{"formula": "Mg2SrSb2O8", "sg": "R-3, No. 148", "xc": "HSE06", "cell volume per atom [A^3/atom]": 13.6}
{"formula": "Cs2GeCl5Br", "sg": "I4mm, No. 107", "xc": "LDA", "me* [m0]": 0.56}
{"formula": "C2HgN2O2", "sg": "Cmce, No. 64", "case": "under an applied pressure of 3 GPa", "xc": "CAM-B3LYP", "calculated direct band gap [eV]": 7.952, "experiment": "C2HgN2O2 (Cmce) at ambient pressure: optical gap = 4.4 eV (optical measurement)"}
{"formula": "HP1-SiS2", "case": "+3.6% shear deformation between [010] and [100]", "xc": "GW (G0W0 from r²SCAN)", "calculated direct band gap [eV]": 5.264}
{"formula": "TiRu2Ni", "sg": "P4/mmm", "xc": "LDA", "enthalpy of formation [eV per atom]": -0.31}
{"formula": "YbI2 (ytterbium iodide)", "sg": "Pnma, No. 62", "case": "cell parameters taken from EuI2", "xc": "MGGAC", "me* [m0]": 0.51}
{"formula": "Cs2H2SSe", "sg": "P-1", "case": "at 1.5 GPa", "xc": "r²SCAN", "hole effective mass mh* harmonically averaged over directions [m0]": 0.867, "median photon energy of the optical transitions [eV]": 8.007}
{"formula": "In2BiS", "sg": "P4/mmm", "xc": "PET-OMat-S (machine-learned potential)", "remark": "without LO-TO splitting", "highest optical phonon frequency at Γ [cm^-1]": 148}